monoclinic TiMnTe₄ in C2/m, -0.8% equibiaxial strain in (100); rev-vdW-DF2; average volume per atom 25.8 Å³/atom
Mg3GeS2Se2 in Cmmm; PBEsol; average volume per atom 19.4 Å³/atom
tetragonal TaNi₄Al₅ in P4/mmm, +0.5% equibiaxial strain in (001); PBEsol; average volume per atom 12.7 Å³/atom
AsS in C2/c, at 3 GPa; r2SCAN+D3(BJ); average volume per atom 21.8 Å³/atom; vs observed: AsS (C2/c) at ambient pressure: volume = 25.38 Å³/atom (diffraction)